## boron carbide (Cm), Ga incorporated on the C sublattice (site 1 of 3), 1 in every 12 substituted
r2SCAN meta-GGA results
a: 8.769 Å
cell length b: 5.626 Å
lattice constant c: 5.208 Å
doped-site bond distance d_avg, averaged over the 6 nearest neighbours: 2.041 Å
relative change in volume per atom: 3.130 %

## AgCu2SbSe4 (I-42m)
r2SCAN meta-GGA results
a: 5.849 Å
lattice constant c: 11.30 Å

## PdRb₃F₅ (P4/mbm), Cl incorporated on the F sublattice (next to 4 Rb), 1 in every 20 substituted
r2SCAN meta-GGA results
a: 7.658 Å
lattice constant c: 6.315 Å
doped-site bond distance d_avg, averaged over the 4 nearest neighbours: 3.058 Å
relative change in volume per atom: 5.098 %

## AlZn₂Hf₅ (Fmmm)
r2SCAN meta-GGA results
a: 6.099 Å
cell length b: 6.101 Å
lattice constant c: 16.33 Å
volumetric mass density: 11.48 g/cc
average distance from each atom to its closest neighbor: 2.929 Å
mean Al–neighbor distance (12 nearest neighbors): 3.049 Å

## AlInAs₂ (Amm2), Sb incorporated on the As sublattice (next to 1 As), 1 in every 18 substituted
GGA-PBEsol results
a: 15.69 Å
cell length b: 5.332 Å
lattice constant c: 5.968 Å
average distance from the dopant site to its nearest neighbor: 2.724 Å
relative change in volume per atom: 1.497 %

## Heusler AlCo₂Nb (Fm3̄m), vanadium incorporated on the Nb sublattice, 1 in every 8 substituted
r2SCAN meta-GGA results
a: 5.910 Å
doped-site bond distance d_avg, averaged over the 8 nearest neighbours: 2.508 Å
relative change in volume per atom: -1.256 %

## Nb₃Si₂ (P4/mbm), Ir incorporated on the Nb sublattice (6-fold site), Ir doping level: 8.33%
r2SCAN meta-GGA results
a: 6.771 Å
lattice constant c: 3.439 Å
doped-site bond distance d_avg, averaged over the 6 nearest neighbours: 2.529 Å
relative change in volume per atom: -0.743 %

## fcc iridium, substitutional Co dopant, 1 in every 27 substituted
GGA-PBEsol results
a: 3.822 Å
doped-site bond distance d_avg, averaged over the 12 nearest neighbours: 2.686 Å
relative change in volume per atom: -0.876 %

## CsCaBr3 (Cmcm)
r2SCAN meta-GGA results
a: 4.341 Å
cell length b: 14.90 Å
lattice constant c: 11.19 Å
volumetric mass density: 3.787 g/cc
average distance from each atom to its closest neighbor: 3.058 Å
minimum atomic pair distance r_min: 2.890 Å
expt.: CsCaBr3 (Pm-3m): density 3.72 g/cm³ (Eu2+-doped)

## CdRb₂F₂Cl₂, slab cut parallel to the (100) plane, ca. 9 Å thick, in the ordered crystal's own setting
GGA-PBEsol results
a: 4.573 Å
cell length b: 15.68 Å
average distance from each atom to its closest neighbor: 2.481 Å
vertical height h between the lowest and highest atoms: 7.254 Å

## Bi₂Ge₃O₉ (P6₃/m), Zn incorporated on the Bi sublattice, 1 in every 4 substituted
r2SCAN meta-GGA results
a: 6.929 Å
lattice constant c: 10.04 Å
doped-site bond distance d_avg, averaged over the 3 nearest neighbours: 1.917 Å
relative change in volume per atom: -0.719 %

## beta-WB (Cmcm), C substituting for B, 1 in 14
r2SCAN meta-GGA results
a: 3.161 Å
cell length b: 8.463 Å
lattice constant c: 3.085 Å
doped-site bond distance d_avg, averaged over the 2 nearest neighbours: 1.806 Å
relative change in volume per atom: -0.281 %

## InAl3P3Sb (Pmm2), Pb substituting for In, 1 in 4
r2SCAN meta-GGA results
a: 4.073 Å
cell length b: 4.083 Å
lattice constant c: 11.59 Å
doped-site bond distance d_avg, averaged over the 4 nearest neighbours: 2.704 Å
relative change in volume per atom: 1.312 %

## Sr2CuO3 (Immm)
r2SCAN meta-GGA results
a: 3.516 Å
cell length b: 3.934 Å
lattice constant c: 12.62 Å
volumetric mass density: 5.455 g/cc
average distance from each atom to its closest neighbor: 2.138 Å
avg. NN distance (O): 1.953 Å
expt.: a = 12.709, b = 3.914, c = 3.499 Å (orthorhombic, linear Cu-O chains, powder X-ray diffraction, on the paper's own axes)

## Ga₂AsSb (P3m1)
r2SCAN meta-GGA results
a: 4.170 Å
lattice constant c: 13.73 Å

## SnSiGe₂ (P3m1)
GGA-PBEsol results
a: 4.074 Å
lattice constant c: 13.71 Å

## ZrRuP (P31m)
r2SCAN meta-GGA results
a: 6.449 Å
lattice constant c: 3.806 Å

## Al₂Co₃Hf (P3̄m1), Ir incorporated on the Co sublattice (next to 4 Al and 4 Hf), 1 in every 18 substituted
GGA-PBEsol results
a: 4.160 Å
lattice constant c: 10.22 Å
doped-site bond distance d_avg, averaged over the 8 nearest neighbours: 2.621 Å
relative change in volume per atom: 1.221 %

## Ba2YbReO6 (Fm-3m), N substituting for O, 1 in 24
r2SCAN meta-GGA results
a: 8.343 Å
average distance from the dopant site to its nearest neighbor: 1.766 Å
relative change in volume per atom: 0.273 %

## Al₃Pt₂ (P3̄m1), Co incorporated on the Al sublattice (6-fold site), 1 in every 18 substituted
r2SCAN meta-GGA results
a: 4.202 Å
lattice constant c: 5.201 Å
doped-site bond distance d_avg, averaged over the 6 nearest neighbours: 2.582 Å
relative change in volume per atom: -0.165 %

## Sn₄IrNi₃La₂ (C222), Pb incorporated on the Sn sublattice (site 2 of 3), 1 in every 12 substituted
GGA-PBEsol results
a: 6.291 Å
cell length b: 6.298 Å
lattice constant c: 10.25 Å
doped-site bond distance d_avg, averaged over the 4 nearest neighbours: 2.611 Å
relative change in volume per atom: 0.625 %

## SnGa₃Co₄ (R3̄m), Sb incorporated on the Sn sublattice, 1 in every 4 substituted
r2SCAN meta-GGA results
a: 4.120 Å
lattice constant c: 20.50 Å
doped-site bond distance d_avg, averaged over the 8 nearest neighbours: 2.537 Å
relative change in volume per atom: 0.143 %

## ZnLa₃O₆ (Cmc2₁)
r2SCAN meta-GGA results
a: 9.449 Å
cell length b: 11.80 Å
lattice constant c: 5.683 Å

## SnAlNb₄C₂ (P6̄m2), Si incorporated on the C sublattice, 1 in every 8 substituted
r2SCAN meta-GGA results
a: 3.226 Å
lattice constant c: 13.88 Å
doped-site bond distance d_avg, averaged over the 6 nearest neighbours: 2.377 Å
relative change in volume per atom: 2.808 %